First-principles data

melilite-type Ba2FeGe2O7 by HISS => calculated E_gap (HOMO-LUMO) 3.581 eV, maximum spin magnetic moment on a single atom 3.509 μ_B
orthorhombic La5Ni2Al (#69), Cu_Ni defect, 1 of 8 replaced by PBEsol => a 11.24 angstrom, b 11.15 angstrom, cell length c 13.29 angstrom, ⟨d_NN⟩ (dopant site, 9-fold coordination) 3.057 angstrom, relative change in volume per atom 0.662 %
KNaZnO2 (C2/c), (001) surface, 6.7 Å film by r2SCAN => ionization potential 3.92 eV
tetragonal Nb4Co5Sb5 (#82), v_Sb^{×} defect (4-fold site), relative to the pure elements, supercell of 28 atoms by r2SCAN => E_f 5.57 eV
MnS2O6F2 (P-3) by rVV10 => magnetic moment per atom 0.45 μB per atom
orthorhombic GaAl4PAs4 (#44) by HSE12s+SOC => calculated smallest direct gap 2.159 eV, orientationally averaged effective hole mass (harmonic average) 0.253 m_e
rock-salt InSe (Fm-3m), Ca substituting for In, 1 in 16 by HSE06 => DOS within ~0.4 eV of E_F 0.370 states/eV per atom
ScRh2PtB (P2/m), Ag substituting for Pt, 1 in 6 by r2SCAN => a 4.148 angstrom, b 4.127 angstrom, cell length c 4.128 angstrom, ⟨d_NN⟩ (dopant site, 2-fold coordination) 2.099 angstrom, relative change in volume per atom 0.624 %
monoclinic Ga2Al2SbP3 (#6) by LDA => V/N 22.0 Å³/atom
monoclinic AgSi2Bi2As (#9) by r2SCAN => V/N 28.0 Å³/atom
SrRh2Zn, slab model of the (11-20) surface, approximately 11 Å thick, indexed in the ordered unit cell, with Co on the outermost Rh sites by r2SCAN => magnetic moment per atom 0.39 μB per atom
trigonal InAl3As3Sb(11-20) (#156), 10.4 Å slab by N12-SX => calculated energy gap 1.66 eV
trigonal Mg3ScZn8 (#156), v_Mg^{×} defect (next to 4 Mg and 12 Zn), relative to the pure elements, supercell of 36 atoms by HSE06 (remark: doubtful: it includes the strain energy of another functional's geometry) => E_f 1.15 eV
orthorhombic Zr3B4(010) (#71), 8.8 Å slab by HSE06 => DOS within ~0.2 eV of E_F 0.338 states/eV per atom
monoclinic YSc2AlN4 (#12), Y_Al^{×} defect, cell size N_atoms = 32 by r2SCAN => average nearest-neighbor outward relaxation at the defect site 0.135 angstrom, largest host-atom relaxation distance 0.156 angstrom
La3MnGa3Ge2 (P-62m), (10-10) surface, 18.7 Å film by PBEsol (remark: not the ground state) => DOS within ~0.2 eV of E_F 0.643 states/eV per atom, DOS spin polarization near E_F -26.09 %, maximum spin magnetic moment on a single atom 2.842 μ_B
ScRuNiSi2 (I-4m2), (100) surface, 9.6 Å film by HSE12s => calculated energy gap 0.00 eV
NiPtAl (Pnma) by vdW-DF2 => DOS within ~0.4 eV of E_F 0.546 states/eV per atom
orthorhombic Mg2AgF5 (#63) by TASK => calculated widest gap in the density of states around E_F 4.266 eV, calculated E_gap (HOMO-LUMO) 4.266 eV
orthorhombic Ba2MgAs2(100) (#36), 4.5 Å slab by HSE12s => calculated smallest direct gap 1.362 eV
tetragonal Co2FeAl (#139) by vdW-DF-cx => DOS within ~0.4 eV of E_F 0.494 states/eV per atom, DOS spin polarization near E_F -11.31 %, maximum spin magnetic moment on a single atom 2.700 μ_B; vs observed: CoFe0.5Al0.5 (Pm-3m): ordered moment 2.68 μB (film, 10 nm, for Fe, 300 K, XMCD sum rules)
orthorhombic TiFeSi (#62), Fe_Si^{×} defect, cell size N_atoms = 24 by r2SCAN => DOS within ~0.4 eV of E_F 0.621 states/eV per atom
α-gallium(II) bromide (#52) by HSE06 => calculated smallest direct gap 4.034 eV
hexagonal Hf3RhCo2Al3(10-10) (#189), 5.9 Å slab by r2SCAN+rVV10 => work function φ 3.78 eV